WMo₃Te₈ (P6̄m2, no. 187) (under biaxial strain of +2.4% in the (0001) plane, other dimensions fixed) was studied in DFT (PBE), where its computed band gap equals 0.64 eV.

Within PBE0@PBE, a two-dimensional crystal of HfNBr (biaxially strained in plane by +1%) is found to have a computed band gap of 3.88 eV.

In₅P₂As₃ (Imm2, no. 44) was studied in PBE0, where its computed band gap equals 1.25 eV. Experiment gives In5P2As3 (alloy, F-43m) a band gap of 0.79 eV (film, 77 K, photoluminescence).

Within WC, cubic perovskite LaAlO₃ (+3% strain along [110], no Poisson relaxation) is found to have a computed band gap of 3.14 eV. As measured, unstrained LaAlO3 (perovskite) has a band gap of 5.6 eV (d-state bandgap).

ZrNb₂N₃ (I4/mmm, no. 139) was studied in DFT (PBEsol), where its computed band gap equals 0.00 eV.

Within HSE06@PBE, alpha-LaB₃O₆ ((001) plane strained biaxially by +2.4%) is found to have a computed band gap of 7.87 eV.

ReCoGe₂ (P2₁, no. 4) was studied in TPSS, where its computed band gap equals 0.00 eV.

Within HSE06@PBE, WMoSe3Te (P3m1) (-3.6% biaxial strain in the (0001) plane) is found to have a computed band gap of 1.13 eV.

Within PBE+D3(BJ), W₃MoTe₈ (Pm, no. 6) (+1.5% uniaxial deformation along [001]) is found to have a computed band gap of 0.00 eV.

Within DFT (PBEsol), In₃AlP₄ (Pmmm, no. 47) is found to have a computed band gap of 0.00 eV. In the lab, In3AlP4 (alloy, P63mc) shows a band gap of 2.05 eV (nanostructure, 300 K, cathodoluminescence).

GeSc2SeTe3 (Imm2) was studied in HSEsol, where its computed band gap equals 0.58 eV.

Within r2SCAN0, tetragonal SrTiO3 (I4/mcm) is found to have a computed band gap of 4.52 eV. Measurements on it find a band gap of 3.26 eV (perovskite, single crystal, 3 K, optical absorption).

ZrTa4C5 (C2/m) (+2.4% biaxial strain in the (001) plane) was studied in DFT (PBEsol), where its computed band gap equals 0.00 eV.

Ti3VSi8 (C222) was studied in optB86b-vdW, where its computed band gap equals 0.00 eV.

Within PBE0@PBE, AlB₃N₄ (Imm2, no. 44) is found to have a computed band gap of 4.62 eV.

Within DFT (PBE), Mg₄VN₄ (P4̄3m, no. 215) (spin-unpolarized) is found to have a computed band gap of 0.00 eV.

Zn₄Sn₂SiGeN₈ (P1, no. 1) ((001) plane strained biaxially by -1%) was studied in DFT (r2SCAN), where its computed band gap equals 1.59 eV.

Within DFT (PBE), Sr₄MgZr₃O₁₀ (I4̄m2, no. 119) (lattice fixed to that of Sr₄MgTi₃O₁₀) is found to have a computed band gap of 0.00 eV.

Ga₄N₃F₃ (C2, no. 5) was studied in HSE06@PBE, where its computed band gap equals 2.27 eV.

Within r2SCAN+rVV10, Mn₂P₂S₃Se₃ (R3, no. 146) is found to have a computed band gap of 1.70 eV.

Pb₃Hf₂SnO₉ (P4/mmm, no. 123) was studied in DFT (r2SCAN), where its computed band gap equals 2.98 eV.

TiPtTe₄ (P2/m, no. 10) was studied in DFT (r2SCAN), where its computed band gap equals 0.00 eV.

Y₂InGaO₆ (P6̄m2, no. 187) was studied in r2SCAN0, where its computed band gap equals 5.00 eV.

Within HSE06@PBE, a two-dimensional crystal of WMoS₂Se₂ (biaxially strained in plane by +0.75%) is found to have a computed band gap of 2.06 eV.

AlBN₂ (P3m1, no. 156) was studied in HSE06@PBE, where its computed band gap equals 5.26 eV.

Within rev-vdW-DF2, Ge2BiSbS5 (R3m) (+0.8% uniaxial strain along [0001]) is found to have a computed band gap of 0.00 eV.

Within HSE03, Sn₇Ge₃Si₂ (P3m1, no. 156) (-2.4% uniaxial deformation along [11̄00]) is found to have a computed band gap of 0.00 eV.

Within PBE0, Na₃H₆NbO₇ (R3, no. 146) is found to have a computed band gap of 6.82 eV.

Within DFT (PBE), HfTa2W2Cr (C2/m) (on the lattice of TiTa2W2Cr) is found to have a computed band gap of 0.00 eV.

LiPtGa₂ (Fm3̄m, no. 225) was studied in DFT (r2SCAN), where its computed band gap equals 0.00 eV.

Within DFT (PBE), Nb₂MnCoSb₂ (R3m, no. 160) (+1.5% uniaxial deformation along [112̄0]) is found to have a computed band gap of 0.29 eV.

Within PW91, NaBiTi₂O₆ (P4mm, no. 99) (under biaxial strain of +1.5% in the (001) plane, other dimensions fixed) (remark: doubtful: it relaxed to a cell whose proportions differ from the given one's by over 8%) is found to have a computed band gap of 2.31 eV. In experiments on unstrained Na0.5Bi0.5TiO3 (alloy, R3c), the optical gap is 3.03 eV (ceramic, direct-gap Tauc plot, UV-visible Tauc plot).